{"formula": "Ruddlesden-Popper Sr2SnO4", "sg": "I4/mmm", "case": "+0.8% biaxial strain in the (110) plane", "xc": "mBJ", "calculated VBM–CBM gap [eV]": 4.36, "expt.": "unstrained Sr2SnO4 (Cmce): optical gap 4.6 eV (roughly, at an unstated temperature, by optical absorption)"}
{"formula": "CrMnSe2", "sg": "P4/mmm", "xc": "DFT (PBE)", "total magnetic moment per atom [μB/atom]": 2.15}
{"formula": "HfZrTaSe6", "case": "sheet, +1.5% biaxial strain in its plane", "xc": "DFT (LDA)", "work function φ [eV]": 5.23}
{"formula": "In2Ag3Bi2", "sg": "C2/m", "xc": "DFT (LDA)", "ΔEf [eV atom⁻¹]": 0.11}
{"formula": "orthorhombic tridymite (SiO2)", "sg": "C2221", "case": "+1% biaxial strain in the (001) plane", "xc": "DFT (PBEsol)", "cell length a [angstrom]": 5.051, "lattice parameter b [angstrom]": 8.964, "lattice constant c [angstrom]": 8.325, "crystallographic density Dx [g/cm3]": 2.117, "average nearest-neighbour interatomic distance [angstrom]": 1.615, "minimum first-shell coordination distance d_min of O [angstrom]": 1.610, "expt.": "SiO2 (C2221): a = 5.034, b = 8.755, c = 8.212 Å (diffraction, on the paper's own axes); unstrained SiO2 (α-tridymite, C2221): density 2.26 g/cm³"}
{"formula": "CsKPdF6", "sg": "F-43m", "case": "fixed CsKNiF6 cell", "xc": "DFT (PBEsol)", "average nearest-neighbour interatomic distance [angstrom]": 2.169, "avg. NN distance at the Pd site (6 neighbors) [angstrom]": 1.924}
{"formula": "Ni3Ag3Al2", "sg": "Pmm2", "case": "-2% isotropic strain within the (001) plane", "xc": "DFT (LDA)", "average DOS within approximately ±0.2 eV of the Fermi level [states/eV per atom]": 0.484, "E_strained − E_unstrained [meV atom⁻¹]": 7.376, "average in-plane stress (σxx + σyy)/2 (tensile > 0) [GPa]": -4.589}
{"formula": "Sr2ZrPbO6", "sg": "P4/mmm", "xc": "WC", "average volume per atom [Å^3/atom]": 14.8}
{"formula": "Zr3Si5C8", "sg": "P-4", "xc": "DFT (r2SCAN)", "hole eff. mass (directional harmonic avg.) [m_0]": 0.817}
{"formula": "antimony telluride", "case": "2D sheet, both in-plane lattice constants changed by +1.5%", "xc": "DFT (PBE)", "lowest optical-branch frequency at the BZ center (negative for an imaginary mode) [1/cm]": 44.51}
{"formula": "MgZn2S3", "sg": "Pmn21", "case": "fixed MgCd2S3 cell", "xc": "DFT (PBEsol)", "calculated VBM–CBM gap [eV]": 1.66}
{"formula": "Hf2CN", "sg": "P4/mmm", "xc": "rev-vdW-DF2", "calculated VBM–CBM gap [eV]": 0.00}
{"formula": "Co2PF", "sg": "R-3m", "case": "external pressure of 4 GPa", "xc": "DFT (PBEsol)", "average DOS within approximately ±0.2 eV of the Fermi level [states/eV per atom]": 0.669, "avg. Fermi velocity vF [10⁵ m/s]": 2.781}
{"formula": "GdYAs2", "sg": "R-3m", "xc": "DFT (r2SCAN)", "remark": "doubtful: it includes the strain energy of another functional's geometry", "ΔEf [eV atom⁻¹]": -1.80}
{"formula": "cadmium iodide", "case": "2D sheet", "xc": "DFT (r2SCAN)", "electron band mass [m_0]": 0.48}
{"formula": "InAlO3", "sg": "R3c", "case": "+4.5% biaxial strain in the (0001) plane, other dimensions held", "xc": "PBE+D3", "electron band mass [m_0]": 0.22}
{"formula": "Bi2RuFeO6", "sg": "Pmm2", "xc": "AM05", "remark": "doubtful: it includes the strain energy of another functional's geometry", "ΔEf [eV atom⁻¹]": -0.98}
{"formula": "HfNb3O8", "sg": "Immm", "case": "-1.6% isotropic strain within the (001) plane", "xc": "MACE-MPA-0 (machine-learned potential)", "average volume per atom [Å^3/atom]": 12.1}
{"formula": "hcp Rh", "sg": "P63/mmc", "xc": "DFT (r2SCAN)", "average volume per atom [Å^3/atom]": 13.8, "expt.": "Rh (Fm-3m): volume 13.75 Å³/atom (diffraction)"}
{"formula": "Ba2SrTi3O9", "sg": "P4/mmm", "case": "-1% uniaxial strain along [001]", "xc": "DFT (r2SCAN)", "average volume per atom [Å^3/atom]": 12.4}
{"formula": "Mn3Co2Ni", "sg": "P4/mmm", "case": "+1.6% biaxial strain in the (001) plane", "xc": "DFT (PBEsol)", "average DOS within approximately ±0.2 eV of the Fermi level [states/eV per atom]": 0.859, "DOS spin polarization near EF [%]": 55.47, "maximum spin magnetic moment on a single atom [Bohr magnetons]": 3.083, "E_strained − E_unstrained [meV atom⁻¹]": 5.298, "average in-plane stress (σxx + σyy)/2 (tensile > 0) [GPa]": 4.694}
{"formula": "beta-silicon nitride", "case": "+2.4% strain applied along the [1-100] axis", "xc": "DFT (PBE)", "hole eff. mass (directional harmonic avg.) [m_0]": 1.062}
{"formula": "ordered Na0.5Li0.5VO3", "sg": "C2/c", "case": "-1% isotropic strain within the (001) plane", "xc": "DFT (PBEsol)", "longest V–neighbour distance in the first coordination sphere [angstrom]": 1.792, "strain perpendicular to the (001) plane [%]": 0.452}
{"formula": "ScPb2NbO6", "sg": "Amm2", "case": "biaxially strained by -1.5% in the (001) plane, cell otherwise fixed", "xc": "DFT (r2SCAN)", "average nearest-neighbour interatomic distance [angstrom]": 2.029, "minimum first-shell coordination distance d_min of O [angstrom]": 1.859, "longest O–neighbour distance in the first coordination sphere [angstrom]": 2.402}
{"formula": "HfZr2Nb2N5", "sg": "Immm", "xc": "DFT (PBEsol)", "average DOS within approximately ±0.2 eV of the Fermi level [states/eV per atom]": 0.391}
{"formula": "Sb2Se2Te", "sg": "R3m", "case": "+1% isotropic strain within the (0001) plane", "xc": "PBE+D3(BJ)", "strain perpendicular to the (0001) plane [%]": -1.060}
{"formula": "ordered Sc0.5Al0.5N", "sg": "P3m1", "xc": "PBE0", "calculated min. direct gap [eV]": 5.227}
{"formula": "FeCoNi2", "sg": "Pmma", "case": "-0.8% isotropic strain within the (001) plane", "xc": "EAM (force field)", "average volume per atom [Å^3/atom]": 11.0}
{"formula": "ordered Ge0.5Si0.5O2", "sg": "P21", "case": "+0.5% strain applied along the [100] axis", "xc": "DFT (r2SCAN)", "cell length a [angstrom]": 4.975, "lattice parameter b [angstrom]": 8.375, "lattice constant c [angstrom]": 5.097, "crystallographic density Dx [g/cm3]": 2.948, "average nearest-neighbour interatomic distance [angstrom]": 1.632, "minimum first-shell coordination distance d_min of Ge [angstrom]": 1.720}
{"formula": "cubic antiperovskite Ca3NAs", "xc": "DFT (PBE)", "remark": "without LO-TO splitting", "highest optical phonon frequency at Γ [1/cm]": 348}
{"formula": "ordered SnZr0.5Hf0.5O3", "sg": "R3m", "xc": "MACE-MPA-0 (machine-learned potential)", "lowest optical-branch frequency at the BZ center (negative for an imaginary mode) [1/cm]": 60.66}
{"formula": "MnPt3", "sg": "Pm-3m", "case": "fixed MnNi3 cell", "xc": "DFT (PBE)", "total magnetic moment per atom [μB/atom]": 0.95, "expt.": "unstrained MnPt3 (Cu3Au type, Pm-3m): saturation moment per atom 1.01 μB (0 K, ordered state)"}